Computed values

* BaSrCa2Sb2O (space group I4mm, no. 107), sulfur at the oxygen position, 1 in every 5 substituted: DD-r²SCANH theoretical widest band gap in the vicinity of the Fermi level 1.595 eV, theoretical energy gap between occupied and unoccupied states 1.595 eV
* NbOI3 (space group C2, no. 5), bromine at the iodine position (site 3 of 3), 8.33% Br-doped: GW (G0W0 from r²SCAN) (remark: doubtful: differences from other cells or methods may come from unequal k-meshes, smearings or other settings) theoretical widest band gap in the vicinity of the Fermi level 2.129 eV, theoretical energy gap between occupied and unoccupied states 2.129 eV
* Ba2LaSbO6 (space group C2/m, no. 12), germanium at the antimony position, 1 in every 4 substituted: DFT-PBEsol theoretical widest band gap in the vicinity of the Fermi level 3.928 eV, theoretical energy gap between occupied and unoccupied states 0.000 eV
* Y3ScO6 (space group R-3, no. 148), arsenic at the scandium position (site 1 of 2), 1 in every 4 substituted: DFT-PBEsol theoretical widest band gap in the vicinity of the Fermi level 3.056 eV, theoretical energy gap between occupied and unoccupied states 3.056 eV
* NaLiSn2Br6 (space group R3, no. 146), lead at the tin position (site 1 of 2), 1 in every 6 substituted: RS-DDH theoretical widest band gap in the vicinity of the Fermi level 4.166 eV, theoretical energy gap between occupied and unoccupied states 4.166 eV
* chalcopyrite MgSiAs2 (space group I-42d, no. 122), chlorine at the arsenic position, 12.5% Cl-doped: DD-RSH-CAM theoretical widest band gap in the vicinity of the Fermi level 1.004 eV, theoretical energy gap between occupied and unoccupied states 1.004 eV [measured: undoped MgSiAs2 (I-42d): band gap 1.83 eV]
* KBi2NbO6 (space group C2/c, no. 15): DFT-HSE06 theoretical widest band gap in the vicinity of the Fermi level 3.448 eV, theoretical energy gap between occupied and unoccupied states 3.448 eV
* ScBi2SbTe6 (space group Pm), Se substituting for Te (site 1 of 6), 1 in 24: rVV10 theoretical widest band gap in the vicinity of the Fermi level 0.574 eV, theoretical energy gap between occupied and unoccupied states 0.574 eV
* Cd2Hg2ZnSe5 (space group I-4m2, no. 119), sulfur at the selenium position (next to 2 Cd and 2 Zn), 10% S-doped: DFT-HSE06 theoretical widest band gap in the vicinity of the Fermi level 0.755 eV, theoretical energy gap between occupied and unoccupied states 0.755 eV
* PbSnO3 (space group C2/c): DFT (LDA) theoretical widest band gap in the vicinity of the Fermi level 1.368 eV, theoretical energy gap between occupied and unoccupied states 1.368 eV [measured: PbSnO3 (Fd-3m): band gap 2.8 eV (powder, UV-vis diffuse reflectance)]
* Na3GaF6 (space group R-3, no. 148), lead at the gallium position, 1 in every 4 substituted: r²SCAN+rVV10 theoretical widest band gap in the vicinity of the Fermi level 3.317 eV, theoretical energy gap between occupied and unoccupied states 0.567 eV
* KSr2InBr6 (space group R3, no. 146), iodine at the bromine position (site 1 of 2), 1 in every 18 substituted: CAM-B3LYP theoretical widest band gap in the vicinity of the Fermi level 7.128 eV, theoretical energy gap between occupied and unoccupied states 7.128 eV